At the isotropic Eliashberg theory in r²SCAN level, Sr4NiPdCu2 (P-6m2) shows a superconducting temperature by isotropic Eliashberg theory in r2SCAN of 0.0 K.

According to Boltzmann equation in PET-MAD, on a structure that the potential relaxed and DFT didn't, Ag4SiO4 (I-4m2, #119) (temperature: 300) has a share of the lattice thermal conductivity that is tunnelling between modes at 300 K by the Boltzmann equation in a learned potential of 17 %, a share of the heat-carrying phonons' scattering that is by four-phonon collisions at 300 K by the Boltzmann equation in a learned potential of 27 % and a free path beyond which half of the heat is carried at 300 K by the Boltzmann equation in a learned potential of 5.6 nm.

According to r²SCAN, Ga3InSe6 (P1, #1) has a net moment of 0.0 μB/atom.

According to HSE, Ba4LiSb3O12 (Im-3m, #229) has a calculated band gap of 3.5 eV.

According to PBEsol, Reuss's bound at 300 K, Zn2MgTm (Fm-3m, #225) has a Reuss bulk modulus at 300 K by PBEsol of 65.4 GPa.

At the an independent-particle absorption spectrum (r²SCAN+D4, shifted to HSE06's gap) level, SbSCl (Pm, #6) shows an electronic permittivity by independent particles of 5.35, a long-wave birefringence by independent particles of 0.271, a long-wave refractive index by independent particles of 2.31, a Abbe number of 10.5 and a calculated height of the onset of absorption above the band gap of 0.21 eV.

According to r²SCAN, Y2Nd2Ba3O9 (R32, #155) has a density of 5.94 g/cm³ and an energy above competing phases of 13 meV/atom.

According to r²SCAN, LiBH4 (P42/nmc, #137) has a net moment of 0.0 μB/atom.

At the r²SCAN level, Bi2O3 (P-3m1, #164) shows a volume of 15 Å³/atom. Experimentally, Bi2O3 (P-421c) has a volume of 16.91 Å³/atom (diffraction).

According to HSE, InZrCl4F (C2/m) has a calculated band gap of 3.2 eV.

At the HSE06 with spin-orbit coupling where it matters level, In2CaN2 (P63/mmc, #194) (carriers: both) shows a mean electron mass of 0.16 m_e.

At the r²SCAN level, NiMgF6 (R-3, #148) shows a calculated band gap of 2.1 eV.

According to r²SCAN+rVV10, Hg3Se2Br2 (I213, #199) has an energy of formation of -0.4 eV/atom.

According to r²SCAN+rVV10, KZnAs (P-6m2) has a density of 3.84 g/cm³, an energy above competing phases of 10 meV/atom and a cohesive energy of 2.47 eV/atom.

At the harmonic phonons (r²SCAN+U, with PBEsol+U's Born charges) level, Li3FeMoO5 (P-1) shows a lowest optical phonon at Γ (negative if imaginary) by r2SCAN+U of 139 cm⁻¹, a highest phonon at Γ without the LO shift by r2SCAN+U of 653 cm⁻¹, a lowest phonon among the waves that double the cell (negative if imaginary) by r2SCAN+U of 76 cm⁻¹, a most imaginary phonon (negative, or 0 if there is none) by r2SCAN+U of 0 cm⁻¹, a top of the phonon spectrum by r2SCAN+U of 695 cm⁻¹ and a mean phonon frequency by r2SCAN+U of 356 cm⁻¹.

At the r²SCAN+rVV10 level, MgSi2B12 (Pnma, #62) shows a volume of 9 Å³/atom. When it is measured, the volume is 9.35 Å³/atom (diffraction).

According to r²SCAN, TlSbF6 (R-3) has a volume of 16 Å³/atom.

At the HSE level, RaGeO3 (C2/c) shows a calculated least direct gap of 5.15 eV.

At the an optimally tuned hybrid (PBE-based) level, TlOCl (R-3m, #166) shows a tuned share of exact exchange at short range of 30.3 % and a spread of the Wannier function that it's tuned on of 1.80 Å².

According to GGA-PBEsol, BaV3O12AsTe (P63, #173) has a density of 4.58 g/cm³.

According to r²SCAN, ZnCdSi2As4 (I-4, #82) has an electronic permittivity of 11.24.

At the r²SCAN level, beta-Zr2N2S shows a density-of-states mass of the electrons of 0.75 mₑ, an electron mass in the lightest direction of 0.36 mₑ, an electron mass in the heaviest direction of 0.85 mₑ, an electrons' distance to the next band at their edge of 0.76 eV, a density-of-states mass of the holes of 0.50 mₑ and a hole mass in the lightest direction of 0.41 mₑ.

At the r²SCAN+rVV10 level, Tl3Pt2Pd (Cmmm, #65) shows a volume of 21 Å³/atom.

According to a learned potential, on a structure that the potential relaxed and DFT didn't, Ag2O (I41/amd, #141) has a volume by a learned potential, on a structure that it relaxed and DFT didn't of 14.70 Å³ per atom, a formation energy by a learned potential, on a structure that it relaxed and DFT didn't of -0.036 eV per atom and an energy above rivals by a learned potential, on a structure that it relaxed and DFT didn't of 39 meV per atom. Experiment gives Ag2O (Pn-3m) a volume of 17.98 Å³/atom (diffraction) and a formation enthalpy of -31.05 kJ/mol (298.15 K).

According to r²SCAN, Au2Li (I4/mmm, #139) has a volume of 16 Å³/atom.

At the r²SCAN+rVV10 level, YInTe3 (R3m) (temperature: 300) shows a lattice thermal conductivity in r2SCAN with dispersion forces at 300 K in the best direction of 4.9 W/(m K), a ratio of the lattice thermal conductivity in r2SCAN with dispersion forces at 300 K in the best direction to that in the worst of 5.0, a mean lattice thermal conductivity with one isotope of each element at 300 K by the Boltzmann equation in r2SCAN of 3.65 W/(m K), a mean width of the phonons, as a share of their frequency, in r2SCAN with dispersion forces at 300 K of 1.3 %, a share of the heat-carrying phonons' scattering that is by four-phonon collisions at 300 K by the Boltzmann equation in r2SCAN of 12 % and a free path beyond which half of the heat is carried at 300 K by the Boltzmann equation in r2SCAN of 44.9 nm.

According to r²SCAN+U, Li2MnF5 (C2/m) has a largest atomic moment of 3.27 μB, a magnetisation of 0.00 T and a lead of parallel spins over the best other order of -43 meV per magnetic atom.

According to r²SCAN, V3IrB4 (P-6m2) has a phonon-limited resistivity at 300 K of 29 μΩ cm.

At the r²SCAN level, TiMgLi2O4 (C2, #5) shows a volume of 9 Å³/atom.

According to derived from HSE06 and from r²SCAN's bands with HSE06's correction to the gap (with spin-orbit coupling), LaHI2 (P63/mmc, #194) (temperature: 300, carriers: holes, doping: 19) has a calculated band gap with spin-orbit coupling of 3.89 eV.

At the r²SCAN+rVV10 level, Ga2MgS4 (I-4, #82) shows a volume of 22 Å³/atom. Experimentally, Ga2MgS4 (C2/c) has a volume of 20.81 Å³/atom (diffraction).

At the r²SCAN level, ThPt (Cmcm) shows a phonon-limited resistivity at 300 K of 15 μΩ cm.